Computed values

formula; space group; case; theory; remark; result; measured
lanthanum trialuminide; -; thin (0001)-oriented layer, t ≈ 9 Å, outermost Al atoms replaced with Au; PBE; -; density of states within about 0.2 eV of the Fermi energy 0.652 states/eV per atom; -
sodium; Im-3m; -; LAK; -; computed bandgap energy 0.00 eV; band gap 0 eV (bcc, a metal, no gap)
ReSTe; F-43m; (001) surface, 5.1 Å film; PBE; -; WF 4.75 eV; -
WReO6; P4/mmm; neutral W-on-Re antisite, 32-atom cell; PBE; -; density of states within about 0.4 eV of the Fermi energy 0.136 states/eV per atom; -
WMo3N4; P-6m2; neutral N vacancy (next to 3 Mo and 3 W), 32-atom cell, from the pure elements; PBEsol; -; ΔEf 1.90 eV; -
ordered Ge0.5Si4.5C; P1; neutral point defect V_{Si} (site 9 of 9), 24-atom cell, chemical potentials of the pure elements; PBEsol; -; ΔEf 2.03 eV; -
ordered Na0.5Li0.5Pt2; F-43m; neutral point defect Pt_{Li}, supercell of 24 atoms; revPBE; -; density of states within about 0.4 eV of the Fermi energy 0.582 states/eV per atom; -
ScInAlN3; P3m1; neutral In vacancy, 24-atom cell, from the pure elements; PBEsol; doubtful: it includes the strain energy of another functional's geometry; ΔEf 4.33 eV; -
BiSc3Se2Te4; -; sheet; PBE+SOC; -; computed bandgap energy 0.52 eV; -
zinc-blende GaAs; F-43m; (110) surface, 10.2 Å film; PBEsol; doubtful: it includes the strain energy of another functional's geometry; surface energy σ 0.74 J/m2; surface energy 0.86 J/m² (zinc-blende, (110) face)
yttrium oxide; R-3c; neutral point defect H_{i}, supercell of 30 atoms; r²SCAN; -; "total spin magnetic moment of the cell 1 μ_B; maximum site-projected spin moment 0.188 μ_B"; -
Ba2ZrTiO6 (barium zirconium titanium oxide); P4mm; -; PBEsol; -; total (electronic + ionic) dielectric constant 55.3; -
eta-AuSn4; Ccce; (010) slab, 11.8 Å thin film; optB88-vdW; doubtful: it includes the strain energy of another functional's geometry; surface energy σ 0.53 J/m2; -
InGaNSb; P3m1; (11-20) slab, 3.9 Å thin film; PBEsol; -; "average nearest-neighbor distance 2.084 Å; separation of the film's two opposite outermost atomic planes 3.249 Å; smallest interatomic separation 1.838 Å"; -
wurtzite zinc oxide; -; (10-10) slab, 11.4 Å thin film; HSE06@PBE; -; electron affinity 4.84 eV; electron affinity 4.6 eV ((10-10) face)
Ta3Nb2VN6 (tantalum niobium vanadium nitride); P3; neutral point defect Vac_{Nb} (6-fold site), supercell of 36 atoms; revPBE; -; density of states within about 0.4 eV of the Fermi energy 0.255 states/eV per atom; -
WMo2ReS8; Pmm2; neutral Re-on-Mo antisite (site 1 of 2), 24-atom cell; PBE+D3(BJ); -; "mean radial shift ⟨Δr⟩ of the defect's first neighbours (negative if inward) -0.008 Å; maximum host-atom displacement 0.084 Å"; -
Ta2NbC3 (tantalum niobium carbide); P-3m1; (10-10) slab, 10.9 Å thin film; SevenNet-0 (machine-learned potential); -; surface energy σ 3.10 J/m2; -
VFeB2 (vanadium iron boride); Amm2; -; PBE; -; "density of states within about 0.4 eV of the Fermi energy 0.560 states/eV per atom; spin polarisation near the Fermi level -7.51 %; maximum site-projected spin moment 1.566 μ_B"; -
scheelite calcium tungstate; -; (001) slab, 11.5 Å thin film; PBE; -; valence band maximum below the vacuum level 7.61 eV; -
nickel germanide; -; thin (001)-oriented layer, t ≈ 9 Å, outermost Ge atoms replaced with Si; PBEsol; doubtful; density of states within about 0.2 eV of the Fermi energy 0.513 states/eV per atom; -
Si2CGe; Cm; neutral point defect Si_{C} (site 3 of 3), 24-atom cell, chemical potentials of the pure elements; PBEsol; -; ΔEf 0.42 eV; -
ordered Ge0.75Si0.25; P63mc; (10-10) slab, 7.0 Å layer with hydrogen surface passivation; HSE06@PBE; -; valence band maximum below the vacuum level 4.94 eV; -
SnGe2SeTe2; P3m1; neutral Se vacancy, 24-atom cell; PBEsol; -; "mean radial shift ⟨Δr⟩ of the defect's first neighbours (negative if inward) -0.226 Å; maximum host-atom displacement 0.396 Å"; -